Simulation summary

| formula | symmetry | system | method | remark | result | observed |
|---|---|---|---|---|---|---|
| GaB2N2P | P3m1, no. 156 | - | HSE06@PBE | - | calculated band gap E_g 1.39 eV | - |
| Sc2In2AlGaN6 | Cm, no. 8 | - | HSE | - | calculated minimum vertical band gap 2.777 eV | - |
| RbCuTiN2 | P-4m2, no. 115 | - | HSEsol | - | calculated band gap E_g 1.85 eV | - |
| ordered Ge0.5Sn0.5S1.5Se0.5 | P3m1, no. 156 | -3% biaxial strain in the (0001) plane | r²SCAN+D3(BJ) | - | E_strain 22.76 meV per atom; mean in-plane normal stress in the tension-positive convention -5.646 GPa | - |
| K2TaNbO6 | P4/mmm | - | optB88-vdW | - | E_f -3.06 eV atom⁻¹ | - |
| NbW2 | I4/mmm | - | SevenNet-0 (machine-learned potential) | - | elastic stiffness constant C44 36.18 GPa; ν_H 0.429; polycrystalline longitudinal sound velocity 4.515 km/s; polycrystalline transverse sound velocity 1.596 km/s; Debye temperature Θ_D from the average sound velocity 210.8 K | - |
| Y2Ni2SiTe | R3m, no. 160 | -3% biaxial strain in the (0001) plane | DFT-LDA | - | atomic volume 18.4 Å3/atom | - |
| HfS2 | Pa-3, no. 205 | - | optB88-vdW | without LO-TO splitting | maximum zone-center phonon frequency (no LO-TO splitting) 352 1/cm | HfS2 (1T, P-3m1): highest zone-centre phonon 337.4 cm⁻¹ (single crystal, 300 K, Raman scattering) |
| 4H-SiC | - | +3% biaxial strain in the (0001) plane | revPBE | - | E_strain 30.36 meV per atom; mean in-plane normal stress in the tension-positive convention 14.92 GPa | - |
| GeSn2C2 | R3m, no. 160 | - | DFT-LDA | - | near-Fermi-level density of states (DOS, window half-width ≈ 0.2 eV) 0.283 states/eV per atom | - |
| ordered CoNiSi0.5Ge0.5 | P-6m2, no. 187 | at 2 GPa | PET-OMat-S (machine-learned potential) | - | atomic volume 11.2 Å3/atom | - |
| Sr2Ca2As2O | Cmm2, no. 35 | - | r²SCAN | - | average electron effective mass 0.30 mₑ | - |
| PtAg3 | Cmmm, no. 65 | - | DFT-LDA | - | E_f -0.01 eV atom⁻¹ | - |
| Ag3Cu2NiSn2 | Pmm2, no. 25 | -0.5% biaxial strain in the (010) plane | DFT-LDA | - | near-Fermi-level density of states (DOS, window half-width ≈ 0.2 eV) 0.337 states/eV per atom; mean in-plane normal stress in the tension-positive convention -0.860 GPa | - |
| Li3NO4 | Pnma, no. 62 | - | DFT-LDA | - | calculated band gap E_g 5.27 eV | - |
| Zr2TiCrN4 | P2/m, no. 10 | - | HSEsol | - | net magnetic moment μ 0.00 μB/atom | - |
| CdZn2O3 | I-4m2, no. 119 | +1.5% biaxial strain in the (001) plane | PET-MAD-S 1.6+D3(BJ) (machine-learned potential) | - | E_strain 1.034 meV per atom; mean in-plane normal stress in the tension-positive convention 0.857 GPa | - |
| MnZn3 | P4/mmm, no. 123 | - | GGA-PBEsol | - | atomic volume 13.0 Å3/atom | MnZn3 (Pm-3m): volume 14.38 Å³/atom (diffraction) |
| Pt3Se4Te2 | - | sheet, +1% biaxial strain in its plane | GGA-PBEsol | - | average nearest-neighbour interatomic distance 2.574 Å; thickness t measured between outermost atomic centres 12.37 Å; shortest Te–neighbor distance in the first coordination shell 2.617 Å; largest Te–ligand distance in the first coordination shell 2.635 Å | - |
| K3NbO8 | I-42m, no. 121 | +3.6% biaxial strain in the (100) plane | PBE0@PBE | - | calculated band gap E_g 5.87 eV | - |
| AgBSi | P63/mmc, no. 194 | at 7.5 GPa | GGA-PBEsol | - | atomic volume 12.9 Å3/atom | - |
| SnPtS4 | - | sheet | r²SCAN | - | ionisation energy 6.40 eV | - |
| GeTe | P63mc, no. 186 | - | DFT-LDA | doubtful: it includes the strain energy of another functional's geometry | E_f 0.11 eV atom⁻¹ | GeTe (R3m): formation enthalpy -7.8 kcal/mol (298 K) |
| PAsO4 | Pnma, no. 62 | -1.6% biaxial strain in the (001) plane | rev-vdW-DF2 | - | average electron effective mass 1.15 mₑ | - |
| VS | Cmcm, no. 63 | - | r²SCAN | doubtful: a missing or small moment may come from starting with too little spin, or none | near-Fermi-level density of states (DOS, window half-width ≈ 0.4 eV) 0.759 states/eV per atom | - |
| ordered Sc0.4In0.2Al0.4N | R-3m, no. 166 | - | GGA-PBE | - | average electron effective mass 0.42 mₑ | - |
| HfWO5 | I4mm, no. 107 | at 3 GPa | GGA-PBEsol | - | atomic volume 18.5 Å3/atom | - |
| ordered Ta0.5Nb0.5MoS4 | Imm2, no. 44 | -1% biaxial strain in the (010) plane | GFN1-xTB (tight binding) | - | atomic volume 16.9 Å3/atom | - |
| LaRu3Si2 | P6/mmm, no. 191 | +4.5% biaxial strain in the (0001) plane, other dimensions held | GGA-PBEsol | - | average nearest-neighbour interatomic distance 2.621 Å; shortest Ru–neighbor distance in the first coordination shell 2.468 Å; largest Ru–ligand distance in the first coordination shell 2.468 Å | - |
| ScAl2As3 | P-6m2 | on the lattice of ScAl2P3 | GGA-PBE | - | near-Fermi-level density of states (DOS, window half-width ≈ 0.2 eV) 0.225 states/eV per atom | - |
| HfTiZr2O8 | I-42m | -1.5% uniaxial strain along [001] | r²SCAN | - | atomic volume 10.9 Å3/atom | - |
| Pb2AlNbO6 | P4/mmm | +3% uniaxial strain along [110] | GGA-PBE | - | atomic volume 12.7 Å3/atom | - |